Task: estimate the DFT (r2SCAN) result for Cu₂Ni₂N (space group #123) (remark: doubtful).
Answer: D(E) averaged from about 0.2 eV below to about 0.2 eV above EF 0.412 states/eV per atom and spin polarization near EF -42.07 %

Task: estimate the PBE+rVV10L result for NiCeSi₂ (space group #63) (under biaxial strain of -3% in the (001) plane).
Answer: D(E) averaged from about 0.2 eV below to about 0.2 eV above EF 1.000 states/eV per atom

Q: What does DFT (PBEsol) give for SnSb (space group #187)?
A: The D(E) averaged from about 0.2 eV below to about 0.2 eV above EF is 0.534 states/eV per atom.

Task: estimate the PW91 result for WTaSe₄ (space group #187).
Answer: D(E) averaged from about 0.2 eV below to about 0.2 eV above EF 0.419 states/eV per atom

Q: What does RPBE give for TiSi (space group Cmmm)?
A: The D(E) averaged from about 0.2 eV below to about 0.2 eV above EF is 0.581 states/eV per atom.

Q: What does RPBE give for LuNi5 (space group P6/mmm) (+3.38% shear strain between [0001] and [11-20])?
A: The D(E) averaged from about 0.2 eV below to about 0.2 eV above EF is 0.996 states/eV per atom, the spin polarization near EF is -39.90 % and the maximum site-projected spin moment is 0.389 μB.

Q: What does TPSS give for half-Heusler MnIrSb (space group #216) (+2.4% axial strain along [001] at fixed cross-section)?
A: The D(E) averaged from about 0.2 eV below to about 0.2 eV above EF is 0.535 states/eV per atom, the Fermi-surface average of vF is 4.149 10⁵ m/s, the spin polarization near EF is 33.51 % and the maximum site-projected spin moment is 3.341 μB.

Task: estimate the DFT (PBEsol) result for Sn₂CuAu (space group #164) (+3.6% axial strain along [0001] at fixed cross-section).
Answer: D(E) averaged from about 0.2 eV below to about 0.2 eV above EF 0.342 states/eV per atom, Fermi-surface average of vF 11.17 10⁵ m/s and energy difference ΔE with respect to the unstrained lattice 12.49 meV per atom

Q: What does DFT (r2SCAN) give for Mo₄W₃Al (space group #3)?
A: The D(E) averaged from about 0.2 eV below to about 0.2 eV above EF is 0.511 states/eV per atom.

Q: What does PBE+D3(BJ) give for AsVSe₄ (space group #187)?
A: The D(E) averaged from about 0.2 eV below to about 0.2 eV above EF is 0.349 states/eV per atom, the spin polarization near EF is -24.16 % and the maximum site-projected spin moment is 0.939 μB.

Q: What does DFT (r2SCAN) give for Cd2SeTe (space group R-3m) (on the lattice of Sn2SeTe)?
A: The D(E) averaged from about 0.2 eV below to about 0.2 eV above EF is 0.246 states/eV per atom and the Fermi-surface average of vF is 3.682 10⁵ m/s.

Task: estimate the DFT (r2SCAN) result for ordered In₀.₅Al₀.₅P₀.₅Sb₀.₅ (space group #156) (under biaxial strain of -0.8% in the (101̄0) plane).
Answer: D(E) averaged from about 0.2 eV below to about 0.2 eV above EF 0.021 states/eV per atom, energy difference ΔE with respect to the unstrained lattice 1.316 meV per atom and average in-plane stress (tensile positive) -0.982 GPa

Q: What does SCAN give for Al₂TiLuO₆ (space group #123) (pressure: 2.5 GPa)?
A: The D(E) averaged from about 0.2 eV below to about 0.2 eV above EF is 0.234 states/eV per atom, the spin polarization near EF is 100 % and the maximum site-projected spin moment is 1.021 μB.

Q: What does DFT (PBE) give for Ni₂Pt₂MoTi (space group #12)?
A: The D(E) averaged from about 0.2 eV below to about 0.2 eV above EF is 0.795 states/eV per atom.

Task: estimate the PW91 result for L10 NiFe (space group P4/mmm).
Answer: D(E) averaged from about 0.2 eV below to about 0.2 eV above EF 0.591 states/eV per atom, Fermi-surface average of vF 4.808 10⁵ m/s, spin polarization near EF -43.89 % and maximum site-projected spin moment 2.749 μB
Measurements on NiFe (alloy, Fm-3m) find an ordered moment of 2.6 μB (for Fe, neutron diffuse scattering).

Task: estimate the DFT (r2SCAN) result for Nb₄TiCN₄ (space group #12) (ε_[100] = +2%, uniaxial).
Answer: D(E) averaged from about 0.2 eV below to about 0.2 eV above EF 0.400 states/eV per atom, energy difference ΔE with respect to the unstrained lattice 4.226 meV per atom and uniaxial stress (+ tensile, − compressive) 6.382 GPa

Task: estimate the DFT (PBEsol) result for PtNi3AuZn3 (space group P-4m2) (+1.6% biaxial strain in the (100) plane) (remark: doubtful: the average over energy may be far from the value at the Fermi level itself, and can even change the other way).
Answer: D(E) averaged from about 0.2 eV below to about 0.2 eV above EF 0.679 states/eV per atom

Q: What does DFT (r2SCAN) give for Nb2Se3 (space group P21/m) (-1% biaxial strain in the (001) plane)?
A: The D(E) averaged from about 0.2 eV below to about 0.2 eV above EF is 0.466 states/eV per atom, the energy difference ΔE with respect to the unstrained lattice is 1.972 meV per atom and the average in-plane stress (tensile positive) is -1.296 GPa.

Q: What does DFT (PBEsol) give for ordered Cr₂Ga₀.₅Al₀.₅C (space group #187) (under biaxial strain of -1% in the (0001) plane)?
A: The D(E) averaged from about 0.2 eV below to about 0.2 eV above EF is 0.803 states/eV per atom.

Task: estimate the DFT (PBEsol) result for MnCo (space group #166) (remark: doubtful).
Answer: D(E) averaged from about 0.2 eV below to about 0.2 eV above EF 1.625 states/eV per atom, spin polarization near EF -4.94 % and maximum site-projected spin moment 0.289 μB

Task: estimate the DFT (PBEsol) result for Ru2CoNi (space group P2/m).
Answer: D(E) averaged from about 0.2 eV below to about 0.2 eV above EF 1.238 states/eV per atom, Fermi-surface average of vF 3.602 10⁵ m/s, spin polarization near EF -11.20 % and maximum site-projected spin moment 1.093 μB

Task: estimate the DFT (PBEsol) result for ordered Na₀.₅Li₀.₅TaSe₃ (space group #65).
Answer: D(E) averaged from about 0.2 eV below to about 0.2 eV above EF 0.228 states/eV per atom

Q: What does DFT (r2SCAN) give for Cu2Zn (space group I4/mmm) (on the lattice of Ag2Zn)?
A: The D(E) averaged from about 0.2 eV below to about 0.2 eV above EF is 0.318 states/eV per atom and the Fermi-surface average of vF is 10.68 10⁵ m/s.

Q: What does DFT (PBE) give for NbCoAl2 (space group P4/mmm)?
A: The D(E) averaged from about 0.2 eV below to about 0.2 eV above EF is 0.771 states/eV per atom and the Fermi-surface average of vF is 3.594 10⁵ m/s.

Q: What does DFT (LDA) give for 1T-PtSe2 (space group P-3m1) (remark: doubtful)?
A: The D(E) averaged from about 0.2 eV below to about 0.2 eV above EF is 0.246 states/eV per atom and the Fermi-surface average of vF is 4.507 10⁵ m/s.

Task: estimate the DFT (r2SCAN) result for NiCoRuSi₆ (space group #107) (pressure: 6 GPa).
Answer: D(E) averaged from about 0.2 eV below to about 0.2 eV above EF 0.304 states/eV per atom

Task: estimate the WC result for LiInSe (space group #123).
Answer: D(E) averaged from about 0.2 eV below to about 0.2 eV above EF 0.340 states/eV per atom and Fermi-surface average of vF 7.160 10⁵ m/s

Task: estimate the rev-vdW-DF2 result for MoSnTe₄ (space group #187).
Answer: D(E) averaged from about 0.2 eV below to about 0.2 eV above EF 0.396 states/eV per atom

Task: estimate the revTPSS result for Na₂Al₂SiPb (space group #99) (remark: doubtful).
Answer: D(E) averaged from about 0.2 eV below to about 0.2 eV above EF 0.193 states/eV per atom

Q: What does DFT (PBE) give for Ni₃Pd₂PtSi₃ (space group #38)?
A: The D(E) averaged from about 0.2 eV below to about 0.2 eV above EF is 0.253 states/eV per atom.

Task: estimate the DFT (PBE) result for layered LiNiO2 (space group R-3m).
Answer: D(E) averaged from about 0.2 eV below to about 0.2 eV above EF 0.586 states/eV per atom, Fermi-surface average of vF 1.644 10⁵ m/s, spin polarization near EF 99.99 % and maximum site-projected spin moment 0.761 μB

Task: estimate the DFT (PBE) result for GaAuSe₂ (space group #156) (pressure: 1 GPa).
Answer: D(E) averaged from about 0.2 eV below to about 0.2 eV above EF 0.282 states/eV per atom